Q: What does PBE+rVV10L give for HgSiN2 (space group Pna21) (at a pressure of 2.5 GPa) (remark: doubtful: it includes the strain energy of another functional's geometry)?
A: The enthalpy difference with respect to the I-42d structure is 7.01 meV per atom.

Task: estimate the DFT (PBEsol) result for YVB4 (space group Pmmm).
Answer: crystallographic density D_x 5.245 g/cm3, avg. NN distance r_NN 1.974 angstrom, a 3.106 angstrom, lattice constant b 3.405 angstrom, cell parameter along the c axis 5.482 angstrom and ⟨d_NN⟩ (V site, 12-fold coordination) 2.433 angstrom

Q: What does r2SCAN meta-GGA give for LiCrRu2 (space group Fm-3m) (+1% biaxial strain in the (001) plane) (remark: without LO-TO splitting)?
A: The maximum zone-center phonon frequency (no LO-TO splitting) is 514 1/cm.

Q: What does PW91 give for Ti3Co3Ge2Si (space group P-62m) (+1% biaxial strain in the (0001) plane)?
A: The calculated bandgap is 0.00 eV.

Q: What does DFT (PBE) give for MgZnO2 (space group Cm) (Cm-type order, 54% pairs of dissimilar atoms)?
A: The formation energy from the elements is -2.06 eV per atom.

Q: What does AM05+U give for Ba2SrTi3O9 (space group Cmmm) (at a pressure of 20 GPa)?
A: The electron effective mass m* is 0.55 mₑ.

Task: estimate the MACE-MPA-0 (machine-learned potential) result for Mn2Al2PbSi (space group P4mm).
Answer: C44 37.05 GPa, Poisson's ratio from the Hill-averaged bulk and shear moduli 0.269, aggregate compressional wave velocity V_P 4.540 km/s, transverse acoustic velocity v_T in polycrystalline form 2.553 km/s and elastic Debye temperature θ_D 332.4 K

Task: estimate the PET-OMat-S (machine-learned potential) result for SnPbSi (space group Cm).
Answer: Hill-averaged shear modulus G_H 20.26 GPa and modulus of elasticity (Hill average) 51.80 GPa

Task: estimate the HSE06 hybrid DFT result for cubic perovskite PbTiO3 (Pmmm initial structure).
Answer: calculated bandgap 2.70 eV

Task: estimate the MACE-MPA-0 (machine-learned potential) result for Cd8Se3Te5 (space group Pm) (Pm-type order, 46% pairs of dissimilar atoms).
Answer: formation energy from the elements -0.53 eV per atom

Task: estimate the PET-OMat-S (machine-learned potential) result for hexagonal MoP.
Answer: cell volume per atom 14.5 A^3/atom
In experiments on it, the volume is 14.35 Å³/atom (diffraction).

Task: estimate the PBE+U result for V2RhO5 (space group Cmcm).
Answer: cell volume per atom 12.0 A^3/atom

Q: What does SevenNet-0 (machine-learned potential) give for FeB-type MnB (+4.5% equibiaxial strain in (001))?
A: The cell volume per atom is 8.7 A^3/atom.
In experiments on unstrained MnB (Pnma), the volume is 8.58 Å³/atom (diffraction).

Task: estimate the PBE+U result for Ag2NiVF7 (space group Imma).
Answer: formation energy from the elements -2.27 eV per atom

Q: What does PBEsol+D3(BJ) give for Ge3Sn2SiN8 (space group Pm) (+3% uniaxial strain along [100])?
A: The electron effective mass m* is 0.23 mₑ.

Q: What does rev-vdW-DF2 give for WCrSe4 (space group P-6m2) (+4.5% shear strain between [1-100] and [0001])?
A: The strain energy E_s is 1.855 meV per atom and the shear stress σ_s is 0.625 GPa.

Q: What does DFT (PBEsol) give for In5Sc3N8 (space group P-42m)?
A: The cell volume per atom is 15.0 A^3/atom.

Q: What does RPBE give for Mo3ReS4Se4 (space group P3m1)?
A: The calculated bandgap is 0.00 eV.

Task: estimate the r2SCAN meta-GGA result for ZrAl (space group P4/mmm) (uniaxially strained by +1.6% along [001]).
Answer: density of states within about 0.2 eV of the Fermi energy 0.675 states/eV per atom, average electron speed at the Fermi level 5.292 10⁵ m/s, strain energy E_s 1.562 meV per atom and uniaxial stress (tension positive) 1.483 GPa

Q: What does DFT (PBE) give for Si3GeO8 (space group R-3)?
A: The calculated direct band gap is 2.869 eV.

Q: What does SevenNet-l3i5 (machine-learned potential) give for K2CuAsCl6 (space group Fm-3m)?
A: The cell volume per atom is 25.5 A^3/atom.

Task: estimate the r2SCAN meta-GGA result for Na2H3CO4F (space group P21/m) (+1% equibiaxial strain in (010)).
Answer: electron effective mass m* 0.58 mₑ

Task: estimate the DFT (PBEsol) result for SrPbTi2O6 (space group I-42m) (remark: doubtful).
Answer: directional harmonic mean hole mass ⟨1/m_h*⟩⁻¹ 1.039 mₑ

Task: estimate the PBE+D3(BJ) result for beta-InSe (space group P63/mmc).
Answer: cell volume per atom 29.5 A^3/atom

Q: What does vdW-DF-cx give for trigonal Se (space group P3221) (-2.4% biaxial strain in the (10-10) plane)?
A: The calculated bandgap is 0.47 eV.
When unstrained Se (gray, helical chains, P3121) is measured, the band gap is 1.84 eV.

Task: estimate the r2SCAN meta-GGA result for B31 NiSi (under biaxial strain of +2% in the (001) plane, other dimensions fixed).
Answer: density of states within about 0.2 eV of the Fermi energy 0.244 states/eV per atom, strain energy E_s 12.66 meV per atom and avg. in-plane stress (+ = tension) 8.063 GPa

Task: estimate the GFN1-xTB (tight binding) result for In2PAs (space group P3m1) (+3% equibiaxial strain in (0001)).
Answer: wavenumber of the lowest-lying optical phonon at the Brillouin zone centre (negative if imaginary) 20.18 1/cm

Q: What does SevenNet-0 (machine-learned potential) give for In4GaP3Sb2 (space group R3m) (-4.5% biaxial strain in the (11-20) plane, other dimensions held)?
A: The strain energy E_s is 40.74 meV per atom and the avg. in-plane stress (+ = tension) is -5.389 GPa.

Q: What does MACE-MPA-0+D3(BJ) (machine-learned potential) give for Hf2NbTiO8 (space group I-42m) (remark: without LO-TO splitting)?
A: The maximum zone-center phonon frequency (no LO-TO splitting) is 682 1/cm.

Q: What does HSE06@PBE give for CuAu-ordered GaAlAs2?
A: The calculated bandgap is 1.75 eV.

Q: What does HSEsol give for LaYGa2O6 (space group P4/mmm)?
A: The calculated bandgap is 4.40 eV.

Q: What does DFT (PBE) give for CaCN2 (space group R-3m)?
A: The a is 3.722 angstrom, the cell parameter along the c axis is 14.87 angstrom, the crystallographic density D_x is 2.237 g/cm3, the avg. NN distance r_NN is 1.548 angstrom, the smallest first-neighbour distance of calcium is 2.482 angstrom and the distance from calcium to the furthest atom in its first coordination sphere is 2.482 angstrom.
In experiments on it, a = 3.701, c = 14.714 Å (diffraction) and the density is 2.29 g/cm³ (hexagonal, 298 K).